First-principles data

* ScCuTe2 (space group P-421m): HSE06 atomic volume 25.2 Å³/atom
* intermetallic KRbMg2Bi2 (space group P4mm): PET-OMat-S (machine-learned potential) incompressibility 18 GPa
* intermetallic Ti5VAu2 (space group P-4m2): PBEsol (remark: without LO-TO splitting) highest optical phonon frequency at Γ 334 cm^-1
* intermetallic KSr2Ca3 (space group P4/mmm): PBEsol lowest optical phonon frequency at Γ (imaginary shown as negative) 39.85 cm^-1, phonon-limited in-plane resistivity ρab at room temperature 17.91 μΩ·cm, e-ph resistivity at room temperature (I ∥ c) 27.24 μΩ·cm, λ 0.122, electron mean free path at room temperature 14.87 nm
* Cs2TlVSe4 (cesium thallium vanadium selenide) (space group I-42m), pressure: 0.5 GPa: r2SCAN lowest optical phonon frequency at Γ (imaginary shown as negative) 31.37 cm^-1, average electronic part of the relative permittivity 5.289, orientationally averaged refractive index in the long-wavelength limit 2.300
* intermetallic AgY2 (space group P4/mmm): r2SCAN formation energy -0.21 eV atom⁻¹
* intermetallic TaV5Rh2 (space group P-4m2): HSE03+SOC D(E) averaged from about 0.2 eV below to about 0.2 eV above EF 0.482 states/eV per atom
* Ca2ZnCd3Ga2Al2 (space group C2): r2SCAN density 5.230 g/cm^3, average nearest-neighbour interatomic distance 2.721 Å, unit cell dimension a 6.058 Å, b-axis lattice constant 11.64 Å, unit-cell edge length c 6.093 Å, conventional-cell β 91.34 degrees
* AuSiAs (space group R3m), +1.5% uniaxial strain parallel to [11-20]: DD-RSH-CAM computed direct band gap 1.937 eV
* Ti3VC2Sn2 (space group P3m1): PET-OMAD-S (machine-learned potential) elastic stiffness c44 92.78 GPa, Poisson's ratio νH in the Hill approximation 0.246, longitudinal wave speed cL in a polycrystal 6.116 km/s, polycrystalline shear wave velocity 3.548 km/s, θD from the mean sound velocity 484.8 K
* CdSnAsSb (space group R3m), same cell size and shape as ZnSnAsSb: HSE06 (remark: doubtful) computed Eg 0.25 eV
* cubic BaTiO3 (space group Pm-3m): PBEsol computed Eg 1.81 eV [experimental value: band gap 3.41 eV (thermal gap from high-temperature equilibrium conductivity (above 600 C), conductivity minimum vs PO2)]
* P (space group P2/m), +0.5% uniaxial strain parallel to [010]: r²SCAN+D3(BJ) atomic volume 19.9 Å³/atom [experimental value: unstrained P (Cmce): volume 19.03 Å³/atom (293 K, diffraction)]
* intermetallic SrCd3Ga (space group I4mm): LDA D(E) averaged from about 0.2 eV below to about 0.2 eV above EF 0.454 states/eV per atom
* Cd2HgTe3 (cadmium mercury telluride) (space group Cmc21): Stillinger-Weber (force field) atomic volume 33.9 Å³/atom
* α-Bi2SeO5, -0.8% (100) biaxial strain: r²SCAN+D3(BJ) longest O bond length in the first coordination shell 2.435 Å, (100) out-of-plane strain 0.698 %